First-principles data

CsCl-type TiNi was studied in r²SCAN0, where its isotropic shear modulus equals 100 GPa, its isotropic Young's modulus equals 247 GPa, its isotropic Poisson's ratio equals 0.233, its elastic constant C11 equals 245 GPa, its elastic constant C12 equals 109 GPa and its elastic constant C13 equals 109 GPa. Measurements on it find a Young's modulus of 83 GPa (austenite, approximate), a Poisson's ratio of 0.33 (austenite), a C11 of 180 GPa (B2) and a C12 of 150 GPa (B2). Measurements on TiNi (phase not stated) find a shear modulus of 27 GPa (parent (austenite) phase). Li₂GeO₃ (Cmc2₁) was studied in B3LYP, where its theoretical least direct gap equals 5.96 eV. Experimentally, Li2GeO3 (Cmc21) has an optical gap of 6.0 eV. rock-salt NaCl (Fm-3m) was studied in revPBE+D3, where its bulk modulus equals 26 GPa. In the lab, NaCl (Fm-3m) shows a bulk modulus of 23.8 GPa (halite, static compression). Pb₄FeSb₆S₁₄ (P2₁/c) was studied in HSE06 hybrid DFT, where its theoretical band gap equals 1.9 eV. Within vdW-DF2, brannerite-type MgV₂O₆ (remark: it relaxed far from the starting structure) is found to have a lattice constant a of 10.382 Å, a lattice constant b of 3.193 Å, a lattice constant c of 8.013 Å and a cell angle β of 112.61 degrees. Measurements on it find a = 9.279, b = 3.502, c = 6.731 Å (powder, X-ray diffraction, on the paper's own axes). Within MS2, InBr (Cmcm) is found to have a volume of 31 Å³ per atom. In the lab, it shows a volume of 32.67 Å³/atom (diffraction). Within revTPSS, CsCuS₆ (P1̄) (remark: it relaxed far from the starting structure) is found to have a volume of 30 Å³ per atom. Measurements on CsCuS6 (P-1) find a volume of 25.24 Å³/atom (diffraction). Within HSE06 hybrid DFT, empressite (AgTe) is found to have a theoretical band gap of 0.8 eV. In experiments on it, the band gap is 0.73 eV (orthorhombic). Within revPBE+D3, Bi₂WO₆ (Pca2₁) is found to have a formation energy of -1.7 eV per atom. As measured, Bi2WO6 (Pca21) has a formation enthalpy of -1441 kJ/mol (oxide-melt solution calorimetry). Within rev-vdW-DF2, δ-WC is found to have a bulk modulus of 394 GPa. As measured, it has a bulk modulus of 439 GPa (hexagonal). Within rVV10, CsBi₃Se₅ (Pnma) is found to have a lattice constant a of 22.610 Å, a lattice constant b of 4.228 Å and a lattice constant c of 12.637 Å. As measured, CsBi3Se5 (Pnma) has a = 22.74, b = 4.171, c = 12.472 Å (293 K, diffraction, on the paper's own axes). Within AFQMC, under hydrostatic pressure, cubic CsPbCl₃ (Pm3̄m) (at the r2SCAN+rVV10 geometry) (remark: in a supercell of 5 atoms, carried to the infinite crystal by the RPA) is found to have a bulk modulus of 25 GPa. When it is measured, the bulk modulus is 20.5 GPa (cubic perovskite, single crystal, 323 K, adiabatic, Hill average from single-crystal elastic constants, ultrasonic pulse). orthorhombic CoP was studied in vdW-DF2, where its spin moment of Co equals 0.29 μB. Within G0W0 from r²SCAN, plus r²SCAN's shift by spin-orbit coupling, CsSbSe₂ (P2₁/c) (at the r2SCAN+rVV10 geometry) is found to have a theoretical least direct gap of 2.58 eV. Cu3CdTi4O12 (Im-3) was studied in r²SCAN+rVV10, where its formation energy equals -2.4 eV per atom. CoCr₂O₄ spinel was studied in B3LYP, where its lattice constant a equals 8.401 Å. When it is measured, a = 8.319 Å (spinel).